First-principles data

SnHg₂SiAs₄(100) surface (#82) (9.0 Å thick layer) was studied in HISS, where its theoretical band gap equals 1.23 eV. Within vdW-DF2, Ag₈Rh(110) surface (#139) (12.0 Å thick layer) is found to have a work function of 4.77 eV. Al₃Cu₄W(110) surface (#123) (7.8 Å thick layer) was studied in HSEsol (remark: doubtful: it includes the strain energy of another functional's geometry), where its surface energy equals 1.44 J/m2. Within GGA-PBEsol, Zn₆Zr₅Y(001) surface (#71) (21.2 Å thick layer) is found to have a surface energy of 1.85 J/m2. A (101) slab of Ag₃Pd₄ (parent-cubic {771} orientation, thickness of about 8 Å, with replacement of the outermost silver by magnesium) was studied in GGA-PBEsol, where its theoretical band gap equals 0.00 eV. Co₃ZrSc₂(110) surface (#123) (8.8 Å thick layer) was studied in HSE, where its theoretical band gap equals 0.00 eV. Within r²SCAN, NiMoSrP₂(100) surface (#119) (5.8 Å thick layer) is found to have a density of states within about 0.2 eV of the Fermi level of 0.614 states/eV per atom. Within r2SCAN+D3(BJ)-ATM, Sc2InAl2N5 (Imm2) (remark: doubtful: it includes the strain energy of another functional's geometry) is found to have an energy of formation of -1.37 eV/atom. NaLi3B4C4 (P-6m2) was studied in r²SCAN, where its volume equals 8.2 Å³/atom. InGaAlAs3 (P3m1) was studied in PET-MAD-S 1.6 (machine-learned potential), where its elastic constant C44 equals 29.63 GPa, its Poisson's ratio (Hill average) equals 0.272, its Vickers hardness (empirical estimate) equals 5.035 GPa, its longitudinal speed of sound in a polycrystal equals 4.665 km/s, its transverse speed of sound in a polycrystal equals 2.611 km/s and its elastic Debye temperature equals 297.2 K. Bi₂MgBa₂ (#36) was studied in PET-MAD-S 1.6 (machine-learned potential), where its bulk modulus equals 24 GPa. A neutral molybdenum-site vacancy (site 4 of 4) in Mo₁₅Nb (#221) (32-site supercell, μ_Nb at the Nb-rich limit) was studied in GGA-PBEsol, where its defect formation energy equals 3.07 eV. black orthorhombic caesium lead iodide(010) surface (9.5 Å thick layer) was studied in LAK, where its ionization energy equals 5.94 eV. Experimentally, CsPbI3 (orthorhombic perovskite, Pnma) has an ionisation energy of 6.25 eV (film, UPS with fitted band onset). Within HSEsol, Al₂AuCa(001) surface (#63) (7.0 Å thick layer) is found to have a work function of 4.02 eV. Within GGA-PBEsol, a two-dimensional crystal of ordered SnS₁.₅Te₀.₅ is found to have an ionization energy of 5.91 eV. A zinc atom occupying an aluminum lattice site (site 2 of 3) in ordered Ga₀.₂₅Al₀.₇₅As (#156) (1-in-12 replacement) was studied in r²SCAN, where its lattice constant a equals 3.995 Å, its lattice constant c equals 13.20 Å, its mean distance from the doped site to its 4 nearest neighbours equals 2.446 Å and its change in volume per atom equals -0.190 %.